Computed values

Formula, Symmetry, Case, Functional, Remark, Result, measured
delta-chromium metal, -, "substitutional vanadium dopant (14-fold site), sublattice concentration 1/32", HSE, -, density of electronic states g(E) within roughly 0.4 eV on either side of the Fermi level 0.411 states/eV per atom, -
tetragonal NbRuPt₂, P4/mmm, -, LDA, -, density of electronic states g(E) within roughly 0.4 eV on either side of the Fermi level 0.564 states/eV per atom, -
A15 trimolybdenum silicide, -, -, r2SCAN+D3(BJ)-ATM, -, density of electronic states g(E) within roughly 0.4 eV on either side of the Fermi level 0.458 states/eV per atom, -
TiPdGe, P-62m, "Nb substituting for Pd, 5.56% Nb", r2SCAN+SOC, -, density of electronic states g(E) within roughly 0.4 eV on either side of the Fermi level 0.565 states/eV per atom, -
triclinic Mo₂NiAl₉, P1, "neutral antisite molybdenum on the aluminum sublattice (Mo_Al) (site 5 of 5), supercell of 36 atoms", r2SCAN+rVV10, -, density of electronic states g(E) within roughly 0.4 eV on either side of the Fermi level 0.452 states/eV per atom, -
C15 LuRh₂, -, "nickel replacing rhodium (Ni_Rh), sublattice concentration 1/16", r²SCAN, -, density of electronic states g(E) within roughly 0.4 eV on either side of the Fermi level 0.693 states/eV per atom, -
orthorhombic NbW₃S₂Se₆, Imm2, "neutral selenium vacancy defect (Vac_Se) (site 3 of 3), supercell of 24 atoms", rVV10, -, density of electronic states g(E) within roughly 0.4 eV on either side of the Fermi level 0.431 states/eV per atom, -
tetragonal Ti₂CrSi₂, P4/mbm, -, optB86b-vdW, -, density of electronic states g(E) within roughly 0.4 eV on either side of the Fermi level 0.616 states/eV per atom, -
tetragonal Ba₂Zn₃In₄Sn, P4̄m2, "neutral antisite zinc on the indium sublattice (Zn_In) (site 2 of 3), supercell of 30 atoms", HISS, -, density of electronic states g(E) within roughly 0.4 eV on either side of the Fermi level 0.317 states/eV per atom, -
hexagonal Ta₃CN₂, P6̄m2, "silicon replacing carbon (Si_C), 25% Si doping", r2SCAN+SOC, -, density of electronic states g(E) within roughly 0.4 eV on either side of the Fermi level 0.307 states/eV per atom, -
tetragonal LaPd₄Ag₂, I4/mmm, "gold replacing silver (Au_Ag), sublattice concentration 1/8", HISS, -, density of electronic states g(E) within roughly 0.4 eV on either side of the Fermi level 0.277 states/eV per atom, -
orthorhombic Sr₃Pd₄Sb₄, Pmmm, -, HSE, -, density of electronic states g(E) within roughly 0.4 eV on either side of the Fermi level 0.242 states/eV per atom, -
tetragonal palladium silicide (Pd₂Si), P4/nmm, "neutral silicon vacancy defect (Vac_Si), supercell of 24 atoms", TASK, -, density of electronic states g(E) within roughly 0.4 eV on either side of the Fermi level 0.268 states/eV per atom, -
tetragonal WPd₆Zn, P4/mmm, "neutral antisite palladium on the tungsten sublattice (Pd_W), supercell of 32 atoms", GGA-PBEsol, -, density of electronic states g(E) within roughly 0.4 eV on either side of the Fermi level 0.676 states/eV per atom, -
A15 Nb₃Si, Pm3̄n, "bismuth replacing silicon (Bi_Si), sublattice concentration 1/16", HSE, -, density of electronic states g(E) within roughly 0.4 eV on either side of the Fermi level 0.787 states/eV per atom, -
orthorhombic NbNi, Pmma, -, SG4, -, density of electronic states g(E) within roughly 0.4 eV on either side of the Fermi level 1.003 states/eV per atom, -
hexagonal Y₂Ir₃Ga, P6₃/mmc, "zinc replacing gallium (Zn_Ga), sublattice concentration 1/6", r2SCAN+SOC, -, density of electronic states g(E) within roughly 0.4 eV on either side of the Fermi level 0.666 states/eV per atom, -
tetragonal YPt₂Ge₂, P4/nmm, -, optB88-vdW, -, density of electronic states g(E) within roughly 0.4 eV on either side of the Fermi level 0.513 states/eV per atom, -
WC-type vanadium mononitride, -, -, r²SCAN, -, density of electronic states g(E) within roughly 0.4 eV on either side of the Fermi level 0.196 states/eV per atom, -
Ta2W4Mo, Cm, "neutral Ta-on-W antisite (site 1 of 4), 28-atom cell", OFR2, -, density of electronic states g(E) within roughly 0.4 eV on either side of the Fermi level 0.478 states/eV per atom, -
trigonal YCo₂P₂, P3̄m1, "bismuth replacing phosphorus (Bi_P), sublattice concentration 1/12", r2SCAN+SOC, -, density of electronic states g(E) within roughly 0.4 eV on either side of the Fermi level 0.654 states/eV per atom, -
tetragonal Mg₂Pt₉Sb, P4/mmm, -, optPBE-vdW, -, density of electronic states g(E) within roughly 0.4 eV on either side of the Fermi level 0.656 states/eV per atom, -
hexagonal SrCuGe, P6̄m2, "neutral helium in an interstitial position (Heᵢ), supercell of 24 atoms", HSE, doubtful, density of electronic states g(E) within roughly 0.4 eV on either side of the Fermi level 0.408 states/eV per atom, -
L10 CoPt, P4/mmm, -, r2SCAN+SOC, -, density of electronic states g(E) within roughly 0.4 eV on either side of the Fermi level 0.869 states/eV per atom; largest local magnetic moment (spin contribution) 2.137 μB; magnitude of the largest atomic orbital magnetic moment 0.103 μB, "ordered moment 1.7 μB (for Co, on a powder)"